Calculated properties

| compound | symmetry | system | theory | result | experimental value |
|---|---|---|---|---|---|
| Ga2AlN2Sb | P3m1, No. 156 | - | DFT-PBE | lowest ω_opt(Γ) (< 0 if imaginary) 43.15 cm⁻¹ | - |
| GeSi3 | P-4m2, No. 115 | - | DFT (LDA) | lowest ω_opt(Γ) (< 0 if imaginary) 121.0 cm⁻¹ | - |
| spinel cadmium indium oxide | - | - | DFT (LDA) | lowest ω_opt(Γ) (< 0 if imaginary) 80.03 cm⁻¹ | - |
| wurtzite aluminium arsenide | - | - | DFT-PBE | lowest ω_opt(Γ) (< 0 if imaginary) 70.73 cm⁻¹; relative permittivity ε_r (electronic contribution, averaged over directions) 9.489 | AlAs (F-43m): electronic permittivity = 8.16 |
| WNbAlC | P-3m1, No. 164 | - | PET-OMat-S (machine-learned potential) | lowest ω_opt(Γ) (< 0 if imaginary) 66.74 cm⁻¹ | - |
| InScNP | P3m1, No. 156 | (0001) in-plane biaxial strain of +2.25%, no out-of-plane cell relaxation | DFT-PBE | lowest ω_opt(Γ) (< 0 if imaginary) 95.36 cm⁻¹ | - |
| InTe (indium(II) telluride) | I4/mcm, No. 140 | +3% biaxial strain parallel to (001) | DFT-PBE | lowest ω_opt(Γ) (< 0 if imaginary) -33.97 cm⁻¹ | - |
| MgRuO3 | Pnma, No. 62 | - | MACE-MPA-0 (machine-learned potential) | lowest ω_opt(Γ) (< 0 if imaginary) -78.07 cm⁻¹ | - |
| ThIn4C4 | I4/m | - | DFT-PBEsol | lowest ω_opt(Γ) (< 0 if imaginary) -50.55 cm⁻¹ | - |
| half-Heusler ZrCoBi | - | +0.75% uniaxial deformation along [110] | PET-OMAD-S (machine-learned potential) | lowest ω_opt(Γ) (< 0 if imaginary) 175.9 cm⁻¹ | - |
| CaGa2 | P63/mmc, No. 194 | +1% biaxial strain parallel to (0001) | DFT-r2SCAN | lowest ω_opt(Γ) (< 0 if imaginary) 110.0 cm⁻¹ | - |
| TaRuRhCo | Pmmm, No. 47 | - | DFT-PBE | lowest ω_opt(Γ) (< 0 if imaginary) 127.0 cm⁻¹ | - |
| BiCl3 | Pm-3m | +2% biaxial strain in the (001) plane | DFT-PBEsol | lowest ω_opt(Γ) (< 0 if imaginary) -103.8 cm⁻¹ | - |
| HfZr2SiO8 | R-3m, No. 166 | - | MACE-MPA-0 (machine-learned potential) | lowest ω_opt(Γ) (< 0 if imaginary) -298.0 cm⁻¹ | - |
| Zn2SSe | P-4m2, No. 115 | +0.8% biaxial strain parallel to (110) | revPBE+D3 | lowest ω_opt(Γ) (< 0 if imaginary) 58.30 cm⁻¹ | - |
| Al8P3As5 | Pm | - | GFN1-xTB (tight binding) | lowest ω_opt(Γ) (< 0 if imaginary) 41.90 cm⁻¹ | - |